a (1 1 1)-oriented BaPdGe2 surface in Cmcm, #63 was studied in r2SCAN, where its specific surface energy equals 0.65 J/m^2.

BaZr4(AsO4)6 in R-3, #148 was studied in r2SCAN, where its calculated electronic band gap equals 5.22 eV.

Within r2SCAN, CdZn3S4 in P-43m is found to have a mean atomic volume of 20.9 A^3/atom.

Within the Boltzmann equation for a metal (r²SCAN, scaled by Ziman's formula, with PBEsol's spin-orbit correction), HfIrSi in Pnma is found to have a phonon contribution to the resistivity at 77 K from Ziman's formula with the r2SCAN functional and any spin-orbit coupling (SOC) correction of 25.21 μΩ·cm.

Within r2SCAN, a (2 0 1)-oriented HfTcB2 surface in Pnma, #62 is found to have a work function of 4.16 eV.

Li2Se2 in P-1, #2 was studied in HSE06, where its calculated direct gap E_g^dir equals 1.71 eV and its calculated energy gap including spin-orbit interaction equals 1.50 eV.

Pb3GeO5 in P21 (gap: own, wavelength: 193, period: 100, width: 30, height: 150) was studied in r²SCAN+rVV10, with independent particles, where its refractive index n of the film at 193 nm equals 2.04 and its k (film, λ = 193 nm) equals 1.38.

Ag3Pb in I4/mmm, #139 was studied in r²SCAN, with independent particles, where its k (film, λ = 193 nm) equals 1.50 and its refractive index n of the film at 193 nm equals 0.96.

zinc blende MgS was studied in HSEsol (remark: without LO-TO splitting), where its highest phonon wavenumber at q = 0 (without LO–TO splitting) equals 339 1/cm. In the lab, MgS (Fm-3m) shows a highest zone-centre phonon of 240 cm⁻¹ (infrared spectroscopy).

Within ensemble Monte Carlo (on r²SCAN's valleys corrected by HSE06), GaAlN2 in P3m1, #156 is found to have an electron v_avg from x = 0 to 50 nm under an applied field of 300 kV/cm of 2.84 10⁷ cm/s and an electron drift velocity at 300 kV/cm of 2.83 10⁷ cm/s.

defect chalcopyrite CdAl2Te4 in I-4, #82 (temperature: 300, mass of: Al, mass: 112.4) was studied in Boltzmann equation in r²SCAN+rVV10, with Al's mass set to 112.4, where its coherence fraction κ_C/(κ_P + κ_C) at room temperature from r2SCAN BTE calculations with one element's mass modified equals 1.00 %, its 4-phonon to total scattering rate ratio τ_4ph⁻¹/τ_tot⁻¹ for heat-carrying modes with one element's mass rescaled (phonon BTE, r2SCAN, 300 K) equals 11.0 %, its phonon mean free path at 50% cumulative lattice thermal conductivity at room temperature (BTE, r2SCAN, one element's mass changed) equals 83.9 nm, its r2SCAN phonon thermal conductivity in the a direction at room temperature from Boltzmann transport theory with one element's mass artificially altered equals 3.40 W/m·K, its κ_l,b (300 K, BTE, r2SCAN, mass substitution on one element) equals 3.40 W/m·K and its lattice thermal conductivity along the c axis at room temperature (BTE, r2SCAN, one element's mass modified) equals 4.15 W/m·K.

Within Boltzmann equation in r²SCAN+U, Cu3O2(BO3) in P2_1/c, #14 (remark: without scattering by spins) is found to have a r2SCAN+U anisotropy ratio (max/min) of the lattice thermal conductivity at room temperature of 1.6, a lattice thermal conductivity along the least conductive direction at room temperature (r2SCAN+U) of 3.71 W/m·K and a κ_l,avg (300 K, phonon BTE, r2SCAN+U) of 4.90 W/m·K.

Within r2SCAN, UNiGe in Pnma, #62 is found to have a bulk modulus B_0 of 94 GPa.

Mg4ZnS5 in R3m, #160 was studied in HSE06, where its κ_ph(300 K) along a from HSE06 Boltzmann transport calculations equals 20.11 W/m·K, its bb component of the lattice thermal conductivity tensor at room temperature (BTE with HSE06 force constants) equals 20.11 W/m·K, its lattice part of the thermal conductivity parallel to c at room temperature (Boltzmann transport theory, HSE06 hybrid DFT) equals 9.97 W/m·K, its phonon MFP at 50% of cumulative κ_L at room temperature from the HSE06 Boltzmann transport equation equals 55.1 nm, its orientation-averaged phonon thermal conductivity at room temperature excluding phonon-isotope scattering (BTE with the HSE06 hybrid functional) equals 17.49 W/m·K and its Γ_4ph/Γ_total of heat-carrying modes (300 K, BTE, HSE06) equals 9.8 %.

Within r2SCAN, Y2InGa2 in P4/mbm, #127 is found to have a mean atomic volume of 22.9 A^3/atom.

ZnAlPSe in R3m, #160 (spin-unpolarized) was studied in HSEsol, where its calculated direct gap E_g^dir equals 2.86 eV and its mass per unit volume equals 3.96 g/cc.

a (1 1 0)-oriented Zr3SiO8 surface in I-42m, #121 was studied in r2SCAN, where its specific surface energy equals 1.48 J/m^2.

AcAg4Tl in F-43m, #216 was studied in r2SCAN, where its mass per unit volume equals 10.68 g/cc, its energy relative to competing phases equals -3 meV/atom, its cohesive energy E_c equals 3.07 eV per atom and its N(E_F) equals 0.12 per eV per atom.

Within r²SCAN+rVV10, from the Fermi surface, LiHf3Se6 in P-3m1, #164 is found to have an average plasma frequency ω_p of 2.70 eV.

SrPdIn4 in Cmcm was studied in r2SCAN, where its electron-phonon resistivity at room temperature along the direction of highest conductivity equals 14.47 μΩ·cm.

Within HSE06, Ca2BeN2 in C2/m, #12 (temperature: 300) is found to have a κ_ph at room temperature along the most thermally conductive direction, from the BTE at the HSE06 level of 8.39 W/m·K, an orientation-averaged phonon thermal conductivity at room temperature excluding phonon-isotope scattering (BTE with the HSE06 hybrid functional) of 7.51 W/m·K, a Γ_4ph/Γ_total of heat-carrying modes (300 K, BTE, HSE06) of 7.1 %, a phonon MFP at 50% of cumulative κ_L at room temperature from the HSE06 Boltzmann transport equation of 27.0 nm, a κ_ph(300 K) along a from HSE06 Boltzmann transport calculations of 6.63 W/m·K and a bb component of the lattice thermal conductivity tensor at room temperature (BTE with HSE06 force constants) of 8.37 W/m·K.

PbTi2O6 in Pbcn, #60 was studied in r2SCAN, where its shear modulus equals 75 GPa and its modulus of elasticity equals 199 GPa.

Within r²SCAN+rVV10, La3O3Se in R-3, #148 is found to have a mass per unit volume of 5.94 g/cc, an energy relative to competing phases of 36 meV/atom and a cohesive energy E_c of 6.73 eV per atom.

Within r2SCAN, SrTi(AsO4)2 in C2/m, #12 is found to have a bulk modulus B_0 of 64 GPa.